Calculations on wurtzite AlP (space group P6$_3$mc) (-3.6% isotropic strain within the (11$\bar{2}$0) plane) with DFT-r2SCAN yield a volume per atom of 19.6 A^3/atom.
Calculations on Al$_2$ScInO$_6$ (space group I$\bar{4}$2m) (lattice parameters set to YScAl$_2$O$_6$ values) with DFT-PBEsol yield a hole eff. mass (directional harmonic avg.) of 0.926 m_e.
With GFN1-xTB (tight binding), we obtain for alpha-GaN (-1.2% uniaxial deformation along [1$\bar{1}$00]) (remark: without LO-TO splitting) an ω$_{max}$(Γ) of 463 cm-1. Experimentally, unstrained GaN (P63mc) has a highest zone-centre phonon of 692 cm⁻¹ (300 K, inelastic x-ray scattering).
With DFT-PBE, we obtain for AlCuSiSe$_4$ (space group I$\bar{4}$) (+3% biaxial strain parallel to (001), zero out-of-plane strain) an average distance from each atom to its closest neighbor of 2.380 Å, a distance from selenium to the closest atom in its first coordination shell of 2.341 Å and a maximum first-shell Se–neighbour separation r$_{max}$ of 2.506 Å.
Calculations on FePt$_3$ (space group P4/mmm) (+0.8% uniaxial deformation along [100]) with DFT (LDA) yield a DOS within ~0.4 eV of E$_F$ of 1.029 states/eV per atom, a highest spin magnetic moment among all atomic sites of 3.054 μB, an E$_{strain}$ of 0.626 meV atom⁻¹ and a σ$_{uniaxial}$ (tensile > 0) of 1.908 GPa. Measurements on unstrained FePt3 (phase not stated) find an ordered moment of 3.3 μB (for Fe).
With DFT (LDA), we obtain for SnIn$_4$Ni$_5$ (space group Cm) (lattice parameters set to Cu$_5$In$_4$Sn values) a DOS within ~0.2 eV of E$_F$ of 0.773 states/eV per atom.
With DFT-r2SCAN, we obtain for PbNaSi (space group P6$_3$/mmc) a volume per atom of 23.4 A^3/atom.
With DFT-PBE, we obtain for Co$_3$IrGeSi$_3$ (space group R3) (remark: doubtful: it includes the strain energy of another functional's geometry) a ΔE$_f$ of -0.45 eV/atom.